Simulation summary

PBEsol+SOC run on CrAu5 (#65) finished: density of states within about 0.4 eV of the Fermi level = 0.436 states/eV per atom, largest spin moment on one atom = 3.569 μB, largest orbital moment on one atom, in size = 0.027 μB
sX-LDA run on Cd3Se2Te (P3m1) finished: volume = 30 Å³/atom
r²SCAN+rVV10 run on Sc2Sb2S3Te3 (#166) finished: density of states within about 0.2 eV of the Fermi level = 0.416 states/eV per atom
DFT (PBEsol) run on TiCrNiAl (#216) finished: formation energy = -0.2 eV/atom
DFT (PBEsol) run on KSrI3 (Cmcm) finished: volume = 42 Å³/atom
PET-OMAD-S (machine-learned potential) run on scheelite-type KTcO4 finished: elastic constant C44 = 11.89 GPa, Poisson's ratio (Hill average) = 0.291, longitudinal speed of sound in a polycrystal = 3.315 km/s, transverse speed of sound in a polycrystal = 1.799 km/s, elastic Debye temperature = 233.1 K
EAM (force field) run on Ti3Co2Cu (#123) finished: bulk modulus = 123 GPa
PET-OMat-S (machine-learned potential) run on omega-Nb (#191) finished: volume = 19 Å³/atom; vs experimental value: Nb (Im-3m): volume = 17.98 Å³/atom (diffraction)
GW (G0W0 from PBEsol) run on alpha-Bi2O3 (P21/c), -0.8% biaxial strain in the (001) plane finished: calculated smallest direct gap = 3.357 eV; vs experimental value: unstrained Bi2O3 (β, tetragonal, P-421c): band gap = 2.58 eV
r²SCAN+D3(BJ) run on t-Se, +1.5% uniaxial strain along [1-100], other dimensions held (remark: doubtful: it relaxed to a cell whose proportions differ from the given one's by over 8%) finished: lowest optical phonon at the zone centre (negative if imaginary) = 103.5 cm⁻¹
SevenNet-0 (machine-learned potential) run on Pt7Ni2 (P-31m), +2.4% biaxial strain in the (11-20) plane, other dimensions held finished: lowest optical phonon at the zone centre (negative if imaginary) = 39.42 cm⁻¹
HSE06 hybrid DFT run on TaC (#63) finished: volume = 12 Å³/atom; vs experimental value: TaC (Fm-3m): volume = 11.04 Å³/atom (diffraction)
HSE06 hybrid DFT run on In4NPAs2 (#111) finished: bulk modulus = 74 GPa
r²SCAN+rVV10 run on CaYCuAl (F-43m) finished: density of states within about 0.2 eV of the Fermi level = 0.542 states/eV per atom, mean Fermi velocity = 5.260 10⁵ m/s
PET-OMat-S (machine-learned potential) run on ilmenite NiTiO3, +4.5% uniaxial strain along [1-100], other dimensions held (remark: not the ground state; without LO-TO splitting) finished: highest zone-center phonon frequency = 653 cm-1; vs experimental value: unstrained NiTiO3 (R-3): highest zone-centre phonon = 705 cm⁻¹ (powder, Raman spectroscopy)
r²SCAN+SOC run on CaMgNb2B8 (#71) finished: volume = 10 Å³/atom
LAK run on W3Cr5 (#123) finished: density of states within about 0.2 eV of the Fermi level = 0.528 states/eV per atom
DFT-LDA run on Cs2RbBi3Te2SSe3 (P1) (remark: doubtful: it includes the strain energy of another functional's geometry) finished: formation energy = -0.7 eV/atom
HSE06 hybrid DFT run on CaCuAl (#129) finished: calculated band gap = 0.0 eV
r2SCAN meta-GGA run on Ta2O5 (Cmmm) finished: calculated band gap = 2.7 eV; vs experimental value: Ta2O5 (phase not stated): band gap = 3.85 eV (crystalline)
r2SCAN meta-GGA run on Hg3ZnSe4 (#121) finished: calculated band gap = 0.0 eV
DFT (PBEsol) run on Be3ZnS3Te (#160) finished: static dielectric constant = 9
r2SCAN meta-GGA run on Ca3Cd2Cu2As4 (#164), on the lattice of Ca3Mg2Cu2As4 finished: lowest optical phonon at the zone centre (negative if imaginary) = 50.39 cm⁻¹
r2SCAN meta-GGA run on Mg2Cd2Hg2TeS5 (#5), +3% uniaxial strain along [010] (remark: without LO-TO splitting) finished: highest zone-center phonon frequency = 340 cm-1
HISS run on Pb6S3Se2Te (P3m1) (remark: doubtful) finished: mean electron effective mass = 0.30 m_e
PET-OMAD-S+D3(BJ) (machine-learned potential) run on NiAs-type BaO (#194), +1% biaxial strain in the (10-10) plane finished: energy relative to the unstrained cell = 1.540 meV/atom, mean in-plane stress, positive in tension = 1.260 GPa
rMS-RPBEl run on γ-Ge3N4 (#227), +1% uniaxial strain along [001] finished: volume = 10 Å³/atom
revTPSS run on AgAuTe2 (#156) finished: volume = 30 Å³/atom
DFT (PBEsol) run on YbPdAg4 (#216) (remark: doubtful) finished: density of states within about 0.2 eV of the Fermi level = 1.594 states/eV per atom
MACE-MPA-0 (machine-learned potential) run on Cs2KRbS2 (#115) finished: formation energy = -1.0 eV/atom
PET-OMAD-S (machine-learned potential) run on Pb7Sn3 (#12), +2% biaxial strain in the (001) plane finished: energy relative to the unstrained cell = 2.590 meV/atom, mean in-plane stress, positive in tension = 0.700 GPa
DFT (PBEsol) run on ZrNb3C4 (Pm-3m) finished: density of states within about 0.2 eV of the Fermi level = 0.336 states/eV per atom